{"compound": "anatase-type SnO2", "space_group": "I41/amd", "method": "GW (G₀W₀@PBEsol)", "calculated lowest direct band-gap energy E_dir [eV]": 3.583, "expt.": "SnO2 (P42/mnm): band gap = 3.6 eV (300 K, optical)"}